First-principles data

compound  symmetry  system  functional  remark  result  expt.
Nb3Mo13  Amm2  at 10 GPa  PBEsol  -  volume 15.1 Å³ per atom  -
BaPb  P-1, no. 2  lattice fixed to that of BaGa  r²SCAN  -  electronic DOS in a window of about ±0.2 eV centered on the Fermi energy 0.443 states/eV per atom  -
NbRuCoPt  Pmmm, no. 47  +1.5% isotropic strain within the (001) plane  r²SCAN  -  electronic DOS in a window of about ±0.2 eV centered on the Fermi energy 0.650 states/eV per atom; average Fermi velocity 3.924 10⁵ m/s; strain-induced change in total energy 8.981 meV per atom; mean in-plane stress (negative in compression) 6.835 GPa  -
Na3K3Zn2NiO6  P31m  -  PBEsol+DMFT  -  long-time d-shell moment in the paramagnet (maximum over sites) 1.936 Bohr magnetons; largest instantaneous d-electron local moment 1.979 Bohr magnetons  -
Rh4NiCu5  P3m1, no. 156  -  MACE-MPA-0 (machine-learned potential)  -  second-order elastic constant C44 56.14 GPa; Hill-averaged Poisson ratio 0.326; aggregate compressional wave velocity V_P 5.165 km s⁻¹; transverse wave speed c_T in a polycrystalline solid 2.627 km s⁻¹; Debye temperature from elastic wave velocities 372.8 K  -
PbCdSnTe3  P3m1, no. 156  -  HSE06  doubtful  theoretical band-gap energy 0.25 eV  -
cubic YOH  F-43m, no. 216  -  LDA (VWN)  -  average electron effective mass 0.62 m₀  -
Nb4Mo2Si3Ge  Amm2  -  HISS  -  theoretical band-gap energy 0.00 eV  -
Ti4NbCo5  P4/mmm, no. 123  -  WC  -  theoretical band-gap energy 0.00 eV  -
Zn2N  P42/mnm, no. 136  lattice fixed to that of Co2N  r²SCAN  -  optical reflectance for 589 nm light 22.55 %; refractive index at a wavelength of 589 nm 0.814; k at 589 nm 0.956; refractive index at a wavelength of 193 nm 1.828; k at 193 nm 1.094  -
MoAl5  P321, no. 150  -  r²SCAN  -  a-axis length 4.889 Å; lattice constant c 43.90 Å; theoretical density 4.219 g cm⁻³; mean nearest-neighbor separation 2.714 Å; shortest distance between molybdenum and a neighbouring atom 2.703 Å  a = 4.933, c = 43.98 Å (diffraction); MoAl5 (phase not stated): density = 3.981 g/cm³ (X-ray)
W2B  I4/mcm  at 3 GPa  LDA  -  theoretical band-gap energy 0.00 eV  W2B (I4/mcm) at ambient pressure: band gap = 0 eV (a metal, no gap)